Calculated properties

When In2Bi in Fd-3m is calculated with PBEsol, the density of electronic states g(E) within roughly 0.2 eV on either side of the Fermi level is 0.623 states/eV per atom. When ordered Hf₀.₅Ti₀.₅N in P4/mmm, no. 123 is calculated with PET-OMat-S (machine-learned potential), the modulus of rigidity (Hill average) is 140.8 GPa, the polycrystalline Young's modulus (Hill) is 358.0 GPa, the elastic modulus C11 is 443.0 GPa, the elastic modulus C12 is 208.6 GPa, the elastic modulus C13 is 130.1 GPa and the elastic modulus C33 is 527.1 GPa. We ran PBE+D3(BJ) on WSSe in P-6m2 (remark: without LO-TO splitting) and found that its highest Γ-point phonon frequency is 427 cm-1. Experimentally, WSSe (P3m1) has a highest zone-centre phonon of 422 cm⁻¹ (film, 1 layer, 10 K, Raman). We ran PBE+D3(BJ) on AlCl3 in C2/m (+1% uniaxial strain along [010], other dimensions held) and found that its calculated VBM–CBM gap is 5.15 eV. When B1 zirconium nitride is calculated with PBE, the density of electronic states g(E) within roughly 0.2 eV on either side of the Fermi level is 0.330 states/eV per atom and the mean magnitude of the group velocity on the Fermi surface is 10.24 10⁵ m/s. When InGa₄AlAs₆ in P3m1, no. 156 is calculated with HSE06@PBE, the calculated direct band gap is 0.990 eV. When Y₂TaNbO₈ in C2, no. 5 ([001] axis strained by +1.5%, remaining dimensions unchanged) is calculated with MACE-MPA-0 (machine-learned potential), the strain energy is 2.391 meV atom⁻¹ and the stress along the uniaxial loading direction (positive for tension) is 3.944 GPa. We ran r2SCAN on ordered Cd₀.₂Hg₀.₈S in Imm2, no. 44 and found that its bulk modulus B_0 is 59 GPa.